1. AgCu2Al4 (R-3m), at 4 GPa: r2SCAN lattice parameter along the a axis 2.755 Å, lattice parameter c 45.63 Å, mass density 5.697 g/cm^3, avg. NN distance r_NN 2.618 Å, minimum distance from Ag to its nearest neighbors 2.714 Å, longest Ag bond length in the first coordination shell 2.755 Å
2. CoSnNi6 (P4/mmm): MACE-MPA-0 (machine-learned potential) (remark: without LO-TO splitting) highest Γ-point phonon frequency 253 1/cm
3. strontium lead tin sulfide Sr4PbSnS6 (No. 12): PBEsol+D3 (remark: doubtful: it includes the strain energy of another functional's geometry) ΔH_f -1.84 eV per atom
4. TiO2-II (Pbcn): PBEsol calculated direct gap E_g,dir 2.677 eV; vs experimental value: TiO2 (anatase, I41/amd): smallest direct gap 3.5 eV
5. elemental iodine (I) (No. 139), P = 6 GPa: HSE06+D3(BJ) mean atomic volume 29.2 A^3/atom; vs experimental value: I (Cmce) at ambient pressure: volume 42.63 Å³/atom (diffraction)
6. ZrHf3SSe7 (Cm): r2SCAN+rVV10 effective mass of electrons 0.52 mₑ
7. zinc indium sulfide Zn5In2S8 (No. 119), [110] axis strained uniaxially by -1.6%: r2SCAN effective mass of electrons 0.20 mₑ
8. Au3Si (Pm-3m): PBEsol mean atomic volume 16.7 A^3/atom
9. PtZn7 intermetallic (No. 225): optB88-vdW DOS near E_F (about ±0.2 eV) 0.231 states/eV per atom
10. C6H5FN2 (No. 2), P = 4 GPa: rVV10 (remark: doubtful) orientationally averaged effective hole mass (harmonic average) 3.654 mₑ
11. MnFe3Co3 intermetallic (No. 42), [010] axis strained uniaxially by +2.4%: MACE-MPA-0 (machine-learned potential) mean atomic volume 11.7 A^3/atom
12. barium cadmium bismuth fluoride BaCdBiF (No. 129): r2SCAN elastic constant C33 44.51 GPa, elastic constant C44 18.40 GPa, Poisson's ratio (Voigt–Reuss–Hill average) 0.293, polycrystalline longitudinal elastic wave velocity v_l 2.984 km s⁻¹, isotropic aggregate V_S 1.614 km s⁻¹, Θ_D (elastic) 178.9 K
13. ordered In0.2Al0.8As0.8Sb0.2 (No. 119): PBEsol calculated E_gap 0.84 eV
14. yttrium copper oxide YCu2O4 (No. 88), +3% biaxial (001) strain at constant perpendicular cell length: vdW-DF2 (remark: doubtful: the average over energy may be far from the value at the Fermi level itself, and can even change the other way) DOS near E_F (about ±0.4 eV) 0.382 states/eV per atom
15. LiBaYICl5 (No. 1): r2SCAN ΔH_f -2.47 eV per atom
16. MnFe2Al intermetallic (No. 216): PBEsol (remark: not the ground state) Θ_D (elastic) 380.7 K